LaCO (#12), compare: mixture by DFT-PBE → volume in PBE 17.46 Å³ per atom, formation energy in PBE -1.899 eV per atom; vs experiment: formation enthalpy = -1339 kJ/mol for La2O2C2, or -2.313 eV/atom (CO equilibrium pressure over La2O3 + C)
BaLiHTe (#156), compare: mixture by DFT-PBE → volume in PBE 23.90 Å³ per atom, formation energy in PBE -1.103 eV per atom
AlAcO3 (#221), compare: mixture by DFT-PBE → volume in PBE 11.74 Å³ per atom, formation energy in PBE -3.246 eV per atom
Si2CN4 (#41), compare: mixture by DFT-PBE → volume in PBE 13.55 Å³ per atom, formation energy in PBE -0.630 eV per atom